Calculated properties

According to PET-OMat-S+D3(BJ) (machine-learned potential), InGa3Se4 [P3m1] (remark: without LO-TO splitting) has a highest-frequency Γ mode without LO–TO splitting of 293 cm^-1.

According to PET-OMat-S (machine-learned potential), GeSiO4 [P1] (C2 order with 25% unlike pairs) has an energy relative to the P21 ordering of -20.34 meV/atom.

In the lab, unstrained ZrS3 (monoclinic ZrS3 type, P21/m) shows a highest zone-centre phonon of 527 cm⁻¹ (Raman spectroscopy). According to MACE-MPA-0+D3(BJ) (machine-learned potential), ZrS3 [P21/m] (+2% biaxial strain in the (001) plane) (remark: without LO-TO splitting) has a highest-frequency Γ mode without LO–TO splitting of 491 cm^-1.

At the PET-OMat-S (machine-learned potential) level, TaSi3C4 [P3m1] shows an enthalpy of formation of -0.1 eV per atom.

At the MS2 level, antiperovskite Sc3InN [Pm-3m] (biaxial ε∥ = +0.5%, (001) plane) shows a density of states N(E) averaged over approximately EF ± 0.2 eV of 0.496 states/eV per atom.

In experiments on unstrained CaI2 (P-3m1), the band gap is 6.0 eV. According to PBEsol, calcium iodide (CaI2) [Pnnm] (-0.8% uniaxial strain parallel to [010]) has a calculated electronic band gap of 3.4 eV.

At the MACE-MPA-0 (machine-learned potential) level, Fe2Ni5 [R-3m] (biaxial ε∥ = +1.5%, (11-20) plane) shows an E(ε) − E(0) of 5.774 meV/atom and a mean in-plane stress (negative in compression) of 5.385 GPa.

At the r2SCAN level, orthorhombic NiGe [Pnma] (-2% biaxial strain in the (010) plane) shows a density of states N(E) averaged over approximately EF ± 0.2 eV of 0.279 states/eV per atom.

At the GW (G₀W₀@PBE) level, Hf2ZrSSe5 [P3m1] (+1.6% biaxial strain in the (0001) plane) shows a calculated lowest direct bandgap of 1.698 eV.

At the PBE level, Sc2InGaN4 [Pmm2] shows a longest Ga–X distance (X = first-shell neighbor) of 2.277 Å.

Experiment gives CrO3 (Ama2) an optical gap of 2.0 eV (crystalline). At the GW (G₀W₀@PBEsol) level, CrO3 [Ama2] shows a calculated lowest direct bandgap of 4.075 eV.

According to LDA, a sheet of GaTe has an average two-dimensional elastic modulus E2D of 61.64 N/m.